DFT results

With PBEsol, we obtain for MgHgS2 (Cm) an incompressibility of 56 GPa. With MACE-MPA-0 (machine-learned potential), we obtain for NbNiSi (P4/nmm) (remark: without LO-TO splitting) a highest phonon wavenumber at q = 0 (without LO–TO splitting) of 382 cm^-1. With r²SCAN, we obtain for NbSiAs (P4/nmm) (biaxially strained by -2% in the (110) plane) an electron-phonon coupling strength λ of 0.176 and an electronic MFP λe (T = 300 K) of 13.13 nm. With r²SCAN+D3(BJ), we obtain for HgB2C8P8 (P-3m1) a calculated density of 2.077 g/cc, a ⟨dNN⟩ of 1.625 Å, an a of 8.851 Å, a lattice constant c of 6.671 Å and an average distance from the P site to the atoms in its nearest-neighbour shell of 1.561 Å. Calculations on theta-TaN (P-6m2) with PET-OMAD-S (machine-learned potential) yield an incompressibility of 314 GPa. Experiment gives it a bulk modulus of 351 GPa (powder, in situ high-pressure X-ray diffraction). With r²SCAN, we obtain for Cu6S2Se (I4/mmm) a volume of 14.7 A^3/atom. Calculations on NaYBi2O6 (R3) with DD-RSH-CAM yield a theoretical min. direct gap of 2.369 eV. With r²SCAN, we obtain for Cs4BeBi2 (R-3m) a softest optical mode frequency at q = 0 (negative if unstable) of 20.33 cm^-1, a direction-averaged lattice contribution to the thermal conductivity at 300 K of 0.430 W/m-K, a basal-plane (⊥ c) lattice thermal conductivity at T = 300 K of 0.436 W/m-K, a c-axis lattice thermal conductivity at 300 K of 0.417 W/m-K and a direction-averaged lattice contribution to the thermal conductivity at 300 K with every element isotopically pure of 0.430 W/m-K. Calculations on NaGeCl3 (R3c) (biaxially strained by +2.25% in the (0001) plane) with PBEsol yield an ε(0) of 6.9. With HSE06, we obtain for YO2 (Amm2) an a of 4.121 Å, a b-axis length of 3.465 Å, a lattice constant c of 10.67 Å, a calculated density of 5.269 g/cc, a ⟨dNN⟩ of 1.963 Å and an average distance between Y and its 4 nearest neighbours of 2.218 Å. With PET-OMAD-S (machine-learned potential), we obtain for Hg2Zn4S3Te3 (P3m1) a formation energy from the elements of -0.38 eV per atom. Calculations on Cd3HgSb4As4 (R3m) (biaxially strained by +3% in the (0001) plane) with PBEsol yield a density of electronic states g(E) within roughly 0.4 eV on either side of the Fermi level of 0.398 states/eV per atom and a mean in-plane stress (negative in compression) of 2.076 GPa.